Calculated properties

crystal & space group & system & functional & remark & result & lab value \\
\hline
monoclinic ordered Sn$_{0.5}$Ge$_{2.5}$N$_{4}$ & #6 & -2.4% isotropic strain within the (001) plane & r2SCAN meta-GGA & - & lattice constant a 7.924 Å; lattice constant b 3.063 Å; lattice constant c 8.258 Å; density 5.578 g/cm³; mean distance to the nearest neighbour 1.836 Å; shortest distance from Sn to its first shell of neighbours 1.962 Å & - \\
trigonal Ag$_{3}$IBr$_{2}$ & #164 & - & GGA-PBE & - & calculated band gap 0.6 eV & - \\
trigonal ordered Hf$_{0.5}$Ti$_{0.5}$SnO$_{4}$ & #156 & [0001] axis strained uniaxially by +1.5% & MACE-MPA-0 (machine-learned potential) & - & energy relative to the unstrained cell 1.106 meV/atom; uniaxial stress, positive in tension 0.830 GPa & - \\
In6Ga2Te7S & Amm2 & at 2 GPa & r2SCAN meta-GGA & - & volume 29 Å³/atom & - \\
hexagonal GaAl$_{2}$N$_{3}$ & #186 & - & PET-MAD-S 1.6 (machine-learned potential) & - & energy relative to the P3m1 order with 33% unlike pairs 0.113 meV/atom & - \\
hcp Au & - & - & r2SCAN meta-GGA & - & bulk modulus 151 GPa & Au (Fm-3m): bulk modulus 169 GPa (polycrystal, hard-drawn) \\
monoclinic Ga$_{2}$NAs & #8 & - & DFT-LDA & doubtful: it includes the strain energy of another functional's geometry & formation energy -0.3 eV/atom & - \\
monoclinic ordered Ge$_{0.25}$Si$_{0.75}$O$_{2}$ & #5 & -2.25% (001) biaxial strain, out-of-plane dimension fixed & GGA-PBE & - & calculated smallest direct gap 4.712 eV & - \\
CaCl2-type CaBr$_{2}$ & #58 & -1.2% isotropic strain within the (100) plane & vdW-DF-cx & - & calculated band gap 4.5 eV & - \\
MnP-type PtSi & - & - & GGA-PBE & - & lattice constant a 5.662 Å; lattice constant b 3.625 Å; lattice constant c 5.997 Å; density 12.04 g/cm³; mean distance to the nearest neighbour 2.438 Å; shortest distance from Si to its first shell of neighbours 2.438 Å & a = 5.595, b = 3.603, c = 5.932 Å (diffraction, on the paper's own axes), density 12.394 g/cm³ (MnP type, X-ray density) \\
NaMnSn2F11 & C2/m, #12 & - & PBE+U & - & formation energy -2.9 eV/atom & - \\
Sr2Ti2O3Se3 & Cmmm & - & HSE06 hybrid DFT & doubtful: the step to a band edge, which was taken from another method's bands, may not hold here & calculated band gap 0.9 eV & - \\
tetragonal GaAlO$_{3}$ & #140 & under 16 GPa & GGA-PBEsol & - & lattice constant a 5.056 Å; lattice constant c 6.765 Å; density 5.557 g/cm³; mean distance to the nearest neighbour 1.844 Å; mean distance from the Ga site to its 4 nearest neighbours 2.057 Å & - \\
TaRu2Ag & Fm-3m & - & r2SCAN+SOC & doubtful: it includes the strain energy of another functional's geometry & formation energy 0.1 eV/atom & - \\
Fe3PdNi2 & C2/m & -1% biaxial strain in the (001) plane & GGA-PBEsol & - & lattice constant a 10.61 Å; lattice constant b 2.561 Å; lattice constant c 5.249 Å; density 9.398 g/cm³; mean distance to the nearest neighbour 2.448 Å; shortest distance from Pd to its first shell of neighbours 2.558 Å & - \\
tetragonal SrAl$_{2}$TiO$_{6}$ & #123 & in the unit cell of SrAl$_{2}$ZrO$_{6}$ & r2SCAN meta-GGA & - & hole mass (harmonic mean over directions) 0.673 m_e & - \\